Simulation summary

MgHgS2 (space group R3m), Ga substituting for Mg, 1 in 7 by PBE+D3(BJ) (remark: doubtful: it includes the strain energy of another functional's geometry) -> energy of substitution 2.02 eV
rutile-type SiO<sub>2</sub> (100) surface, 4.2 Å thin film by DFT (PBEsol) -> VBM depth below vacuum 8.84 eV [experiment: SiO2 (amorphous): ionisation energy 9.4 eV]
Cs2Al2S3O (space group R-3m) by DFT (PBE) -> enthalpy of formation -1.50 eV/atom
ordered Zr<sub>0.5</sub>Ti<sub>0.5</sub>Si (space group No. 26), As<sub>Si</sub> (next to 2 Si, 3 Ti and 4 Zr), 1 in every 16 substituted by DFT (r2SCAN) -> mean density of states in a window of roughly ±0.4 eV centred on E<sub>F</sub> 0.351 states/eV per atom
SnPbGe<sub>2</sub>Se<sub>4</sub> (space group No. 6) by rVV10 -> mean Sn–neighbor distance (3 nearest neighbors) 2.867 Å, mean Pb–neighbor distance (3 nearest neighbors) 2.957 Å
ordered Ni<sub>2</sub>Ge<sub>0.5</sub>Si<sub>0.5</sub> (010) surface (space group No. 31), 5.0 Å thin film by BLYP (remark: doubtful: it includes the strain energy of another functional's geometry) -> surface formation energy 1.11 J/m2
half-Heusler HfPdSn (space group No. 216) by DFT (r2SCAN) -> a-axis lattice constant 6.318 Å [experiment: a = 6.299 Å (diffraction)]
monoclinic In<sub>2</sub>Ge<sub>2</sub>O<sub>7</sub> (110) surface, 5.3 Å thin film by DFT (PBE) -> surface formation energy 0.80 J/m2
Zn<sub>2</sub>Ge<sub>2</sub>As<sub>3</sub>P (space group No. 5) by DFT (PBE) (remark: doubtful: the gap is so narrow that the bands may be inverted) -> reciprocal of the direction-averaged inverse hole effective mass 0.053 mₑ
Ga<sub>5</sub>AlP<sub>3</sub>As<sub>3</sub> (space group No. 6), Si<sub>As</sub> (site 2 of 3), 1 in every 6 substituted by DFT (r2SCAN) -> a-axis lattice constant 6.821 Å, lattice parameter b 3.918 Å, c-axis lattice parameter 9.644 Å, doped-site bond distance d<sub>avg</sub>, averaged over the 4 nearest neighbours 2.397 Å, relative change in mean atomic volume -0.105 %
wurtzite AlP (10-10) surface, 10.1 Å thin film by DFT (PBEsol) -> VBM depth below vacuum 5.61 eV
As<sub>2</sub>Se<sub>3</sub> (space group No. 14), freestanding sheet, 1L by PET-MAD-S 1.6+D3(BJ) (machine-learned potential) -> cleavage energy 0.34 J/m2
PbCl2-type ThS2 (space group Pnma), (001) surface, 12.8 Å film by PET-MAD-S 1.6+D3(BJ) (machine-learned potential) -> surface formation energy 1.08 J/m2
Co<sub>3</sub>Fe<sub>3</sub>P<sub>4</sub> (space group No. 25) by DFT-LDA -> mean density of states in a window of roughly ±0.4 eV centred on E<sub>F</sub> 0.958 states/eV per atom, spin polarization ratio near the Fermi energy -49.46 %, highest spin magnetic moment among all atomic sites 1.377 Bohr magnetons
HfZr3N4 (space group Imm2), neutral Hf vacancy, 32-atom cell, from the pure elements by r²SCAN+SOC (remark: doubtful: it includes the strain energy of another functional's geometry) -> formation enthalpy 4.22 eV
In4Sb3As (space group P-43m), neutral In vacancy, 32-atom cell by DFT (PBE) (remark: doubtful: the moment doesn't fit the electron count, so bands are partly filled on this k-mesh) -> M<sub>tot</sub> per cell 1.147 Bohr magnetons, highest spin magnetic moment among all atomic sites 0.073 Bohr magnetons
HfSSe (space group No. 156), freestanding sheet, 4 layers thick by RPBE (remark: doubtful) -> conduction band minimum below the vacuum level 4.96 eV
LiAgF<sub>2</sub> (100) surface (space group No. 31), 9.4 Å thin film by DFT-LDA (remark: doubtful: it includes the strain energy of another functional's geometry) -> surface formation energy 0.42 J/m2
Cr2Tl (space group I4/mmm), (100) surface, 6.1 Å film by DFT (r2SCAN) (remark: doubtful) -> surface formation energy 1.02 J/m2
antifluorite Mg2Ge (space group Fm-3m), neutral Mg vacancy, 24-atom cell by DFT (r2SCAN) -> avg. 1NN radial relaxation around the defect (+ outward, − inward) 0.044 Å, largest displacement magnitude among host-lattice atoms 0.132 Å
ScAl<sub>2</sub>N<sub>3</sub> (space group No. 186), C<sub>N</sub> (next to 3 Al and 1 Sc), 4.17% C-doped by DFT (PBEsol) -> M<sub>tot</sub> per cell 1 Bohr magnetons, highest spin magnetic moment among all atomic sites 0.390 Bohr magnetons
rock-salt InN (space group Fm-3m) by DFT (PBEsol) (remark: doubtful) -> average volume per atom 12.6 Å³/atom [experiment: InN (P63mc): volume 15.39 Å³/atom (diffraction)]
Zr<sub>3</sub>Cu<sub>3</sub>PdSi<sub>2</sub> (space group No. 189) by SevenNet-l3i5 (machine-learned potential) -> single-crystal elastic constant C44 76.93 GPa, highest zone-center phonon frequency of the computed cell 299.6 cm^-1, E<sub>mix</sub> (ref. Zr<sub>3</sub>Cu<sub>4</sub>Si<sub>2</sub> and Zr<sub>3</sub>Pd<sub>4</sub>Si<sub>2</sub>, both P31m) -3.382 meV atom⁻¹
chalcopyrite CdGeAs<sub>2</sub> by DFT (PBE) -> B<sub>0</sub> 53 GPa [experiment: bulk modulus 69.7 GPa]